Computed values

We ran SevenNet-0 (machine-learned potential) on Ca4MgZn3Ge4 [Imm2] and found that its V/N is 22.0 Å³ per atom.
When Cu2UF6 [P321] is calculated with GGA-PBEsol, the V/N is 12.2 Å³ per atom.
When ZrVSb [I4/mmm] is calculated with MS0, the V/N is 19.3 Å³ per atom.
We ran r²SCAN on Ca3V2O6 [R-3c] and found that its V/N is 11.8 Å³ per atom.
When HgTl2PbBr4 [C2/m] (-1% biaxial strain in the (100) plane) is calculated with SevenNet-l3i5 (machine-learned potential) (remark: doubtful: it relaxed to a cell whose proportions differ from the given one's by over 8%), the V/N is 38.3 Å³ per atom.
When RhAuCu4 [Pmmm] (+1.5% biaxial strain in the (001) plane) is calculated with GGA-PBEsol, the V/N is 13.1 Å³ per atom.
We ran PET-OMat-S (machine-learned potential) on MgMnRu4Ga2 [P4/mmm] (pressurized to 7.5 GPa) and found that its V/N is 13.4 Å³ per atom.
When Hf4MoCN4 [I4mm] is calculated with MACE-MPA-0 (machine-learned potential), the V/N is 11.6 Å³ per atom.
We ran GGA-PBEsol on Mg2GdPd [I4/mmm] and found that its V/N is 20.1 Å³ per atom.
When tetragonal SrSnO3 [I4/mcm] ((001) plane strained biaxially by +1.5%) is calculated with N12, the V/N is 13.4 Å³ per atom. Experimentally, unstrained SrSnO3 (Pnma) has a volume of 13.07 Å³/atom (diffraction).
When Ca2HfTiO6 [I4/m] (+0.8% uniaxial strain along [100]) is calculated with vdW-DF2, the V/N is 12.8 Å³ per atom.
We ran PET-OMat-S (machine-learned potential) on Ca2NiO3F [P4/nmm] and found that its V/N is 12.4 Å³ per atom.
When VFe4AlSi2 [R3m] is calculated with GGA-PBEsol, the V/N is 10.7 Å³ per atom.
We ran MACE-MPA-0 (machine-learned potential) on Cr3Si-type Mo3Al (-2% [111] uniaxial strain) and found that its V/N is 15.2 Å³ per atom.
When NbPdSi [Pnma] (-1% [100] uniaxial strain) is calculated with PET-MAD-S 1.6 (machine-learned potential), the V/N is 15.0 Å³ per atom.
We ran MACE-MPA-0 (machine-learned potential) on BaNiO3 [Pm-3m] and found that its V/N is 13.2 Å³ per atom. Experiment gives BaNiO3 (P63mc) a volume of 13.20 Å³/atom (diffraction).
We ran r²SCAN on BaSrAg2Au2Sn2Se8 [P2] ((001) plane strained biaxially by -2%) and found that its V/N is 28.4 Å³ per atom.
When Hf5FeZn4 [P4/mmm] is calculated with r²SCAN, the V/N is 17.3 Å³ per atom.
We ran rigid-ion Morse (force field) on n = 2 Ruddlesden–Popper Sr3Ti2O7 ((100) plane strained biaxially by -0.75%) and found that its V/N is 13.0 Å³ per atom. Experiment gives unstrained Sr3Ti2O7 (I4/mmm) a volume of 12.92 Å³/atom (diffraction).
We ran GGA-PBEsol on Fe5Ni6Ge [Immm] and found that its V/N is 10.9 Å³ per atom.
We ran GGA-PBEsol on CsLuCl2Br2 [R3m] (pressurized to 2 GPa) and found that its V/N is 30.3 Å³ per atom.
When Fe2CoNiB4 [Pm] (chemically ordered, Amm2) is calculated with r²SCAN, the V/N is 7.8 Å³ per atom.
When SrAu2GeS2Se2 [P21212] is calculated with GGA-PBEsol, the V/N is 24.8 Å³ per atom.
We ran rev-vdW-DF2 on rhombohedral S [R-3] ((0001) plane strained biaxially by +1.5%) and found that its V/N is 22.9 Å³ per atom. In the lab, unstrained S (R-3) shows a volume of 23.56 Å³/atom (183 K, diffraction).